DFT (r2SCAN) run on manganese(II,III) oxide [I41/amd, No. 141] (remark: not the ground state) finished: net magnetic moment μ = 1.86 Bohr magnetons per atom; vs expt.: saturation moment per atom 0.264 μB (body-centred tetragonal)
DFT-PBE run on Sc2Co17B3 [R-3m, No. 166] finished: net magnetic moment μ = 0.96 Bohr magnetons per atom
PBE+U run on spinel cobalt rhodite finished: net magnetic moment μ = 0.00 Bohr magnetons per atom
DFT-PBE run on manganese selenide [I-4m2, No. 119], fixed MnS cell finished: net magnetic moment μ = 0.00 Bohr magnetons per atom
DFT (r2SCAN) run on Mn2SSe [P4mm, No. 99] finished: net magnetic moment μ = 0.00 Bohr magnetons per atom
PBE+U run on Sr3CoVO7 [Aea2, No. 41] finished: net magnetic moment μ = 0.00 Bohr magnetons per atom
DFT-PBEsol run on Sr2TiRuO6 [I4/m, No. 87] finished: net magnetic moment μ = 0.19 Bohr magnetons per atom
revPBE run on Mn2NiS2Se [P3m1, No. 156], ε_biax = +2% in the (11-20) plane (remark: doubtful) finished: net magnetic moment μ = 1.29 Bohr magnetons per atom
DFT (r2SCAN) run on CoNi2Cu [P-6m2, No. 187] finished: net magnetic moment μ = 0.81 Bohr magnetons per atom
DFT (LDA) run on MnP-type iron monophosphide [Pnma, No. 62] (remark: not the ground state) finished: net magnetic moment μ = 0.18 Bohr magnetons per atom
DFT-PBEsol run on Hf2ZrV [Imm2, No. 44], ε_biax = -1% in the (001) plane finished: net magnetic moment μ = 0.39 Bohr magnetons per atom
DFT-PBE run on lithium vanadium disulfide [P-3m1, No. 164] (remark: not the ground state) finished: net magnetic moment μ = 0.50 Bohr magnetons per atom
DFT-PBEsol run on W4Ti3 [I4mm] finished: net magnetic moment μ = 0.02 Bohr magnetons per atom
DFT (r2SCAN) run on YAgV2O6 [Pmn21, No. 31] finished: net magnetic moment μ = 0.00 Bohr magnetons per atom
DFT-PBE run on RuNi2Cu2 [C2/m], +3% biaxial strain in the (100) plane finished: net magnetic moment μ = 0.42 Bohr magnetons per atom
DFT-PBEsol run on SrMn2BiO6 [I4mm, No. 107], FM spin arrangement finished: net magnetic moment μ = 0.70 Bohr magnetons per atom
DFT-PBEsol run on IrCo2Pt [C2/m, No. 12] finished: net magnetic moment μ = 0.99 Bohr magnetons per atom
DFT-PBEsol run on CrTaO4 [Cmmm], on the lattice of CrVO4 finished: net magnetic moment μ = 0.48 Bohr magnetons per atom
DFT (r2SCAN) run on AgPtCrF6 [P31c, No. 159] finished: net magnetic moment μ = 0.00 Bohr magnetons per atom
DFT-PBE run on BaNiSn4 [Pnma, No. 62] finished: net magnetic moment μ = 0.00 Bohr magnetons per atom
DFT (LDA) run on rhombohedral chromium(III) chloride finished: net magnetic moment μ = 0.00 Bohr magnetons per atom; vs expt.: saturation moment per atom 0.75 μB (rhombohedral low-temperature phase, in a saturating field, 2 K, magnetization)
DFT (LDA) run on VReTe4 [P-6m2, No. 187], pressure: 0.5 GPa finished: net magnetic moment μ = 0.11 Bohr magnetons per atom
PBE+U run on MgFe3Cr8O16 [P-4m2, No. 115] finished: net magnetic moment μ = 0.43 Bohr magnetons per atom
DFT-PBE run on CoRh [P3m1, No. 156] finished: net magnetic moment μ = 0.98 Bohr magnetons per atom